Computed values

Compound	Space group	Case	Method	Volume per atom [A^3/atom]	measured
Na3LiTe2	P-4m2	-	HSE	30.1	-
In3Ga2AlAs6	P-4m2	-	r²SCAN	25.5	-
vacancy-ordered double perovskite Cs2RuBr6	-	-	vdW-DF2	36.2	-
Cs2AgSbCl6 double perovskite	-	-	r²SCAN	30.6	volume 30.32 Å³/atom (213 K, diffraction)
CaZr2Ru2	I4/mmm	-	r2SCAN+rVV10	21.8	-
SiS2	P4_2/nmc	-	PET-OMAD-S+D3(BJ) (machine-learned potential)	19.3	SiS2 (I-42d): volume 21.34 Å³/atom (diffraction)
Ga2Al2P3Sb	Cm	-	PET-OMat-S (machine-learned potential)	22.9	-
YHfN2	R-3m	-	HSE	12.8	-
GaAl3P2As2	Pmm2	at 6 GPa	GFN1-xTB (tight binding)	20.3	-
L21 TiMn2Si	-	-	GGA-PBEsol	11.7	-
Cs4TeHI	I4mm	-	HSE	48.5	-
delafossite CuInO2	R-3m	+1.5% axial strain in the [11-20] direction	HISS	13.6	unstrained CuInO2 (R-3m): volume 13.60 Å³/atom (diffraction)
rutile-type SiO2	-	-2% axial strain in the [100] direction	r²SCAN	7.7	unstrained SiO2 (P42/mnm): volume 7.75 Å³/atom (diffraction)
BClBrI	P2_1/m	external pressure of 2 GPa	LDA	25.3	-
SrZnGa	P6_3/mmc	-	GGA-PBEsol	24.0	-
NaPS	P2_1/m	-	LDA	21.1	-
TaNi2Si2	I4/mmm	-	HSE	12.6	-
HfSn2Se5Te	Cm	-	r2SCAN+rVV10	27.5	-
Ga3Sb2As	P-1	-	r²SCAN	27.0	-
NiCu	Pmma	-	EAM (force field)	11.5	-
antiperovskite Ca3PbO	Pm-3m	-	GGA-PBEsol	22.1	volume 22.77 Å³/atom (diffraction)
SrLaCu4Si4	Cmmm	-	LDA	16.2	-
ordered Ga0.2Al0.8N	I4/m	external pressure of 4 GPa	r²SCAN	8.3	-
KGaGeS4	I-4	-	r²SCAN	25.9	-